CaPtGeSi$_{2}$ [No. 107], at the lattice parameters of CaNiGeSi$_{2}$
functional: DFT (PBEsol)
D(E) averaged from about 0.2 eV below to about 0.2 eV above E$_{F}$: 0.243 states/eV per atom

Ni$_{2}$CuAl [No. 139]
functional: PET-OMat-S (machine-learned potential)
remark: without LO-TO splitting
ω$_{max}$(Γ): 324 cm-1

AgSc$_{2}$In [No. 123], at the lattice parameters of MgSc$_{2}$In
functional: PET-OMat-S (machine-learned potential)
remark: without LO-TO splitting
ω$_{max}$(Γ): 213 cm-1

GaPSe4 [P-42c]
functional: optB88-vdW
cell volume per atom: 28.6 Å3/atom

RuPt [P4/mmm]
functional: GAM
lowest optical phonon frequency at Γ (imaginary shown as negative): 170.1 cm-1

hexagonal InGaO$_{3}$ [No. 194], uniaxially strained by -0.75% along [11$\bar{2}$0]
functional: DFT (r2SCAN)
cell volume per atom: 11.5 Å3/atom
measured: unstrained InGaO3 (P63/mmc): volume 11.42 Å³/atom (diffraction)

AlNbMo$_{4}$ [No. 164]
functional: DFT (PBEsol)
elastic stiffness constant C$_{33}$: 369.6 GPa
elastic stiffness constant C$_{44}$: 73.48 GPa
polycrystalline Poisson's ratio ν (Hill average): 0.345
isotropic aggregate V$_{P}$: 6.051 km s⁻¹
polycrystalline shear wave velocity: 2.945 km s⁻¹
Debye temperature (elastic): 394.6 K

LaLuP$_{2}$ [No. 123]
functional: hybrid DFT (HSE06)
lowest optical phonon frequency at Γ (imaginary shown as negative): 84.88 cm-1

ScAg3As2O8 [C2/m]
functional: hybrid DFT (HSE06)
calculated electronic band gap: 2.63 eV

CaY$_{3}$Pt$_{4}$Cd$_{2}$ [No. 5]
functional: hybrid DFT (HSE06)
formation enthalpy: -1.06 eV/atom

AgCuSc$_{2}$Se$_{4}$ [No. 82], under an applied pressure of 4 GPa
functional: PET-OMAD-S+D3(BJ) (machine-learned potential)
remark: without LO-TO splitting
ω$_{max}$(Γ): 326 cm-1

CaNb2O6 [C2/m]
functional: MACE-MPA-0 (machine-learned potential)
formation enthalpy: -2.95 eV/atom
measured: CaNb2O6 (Pbcn): formation enthalpy -2664 kJ/mol (powder, 298.15 K)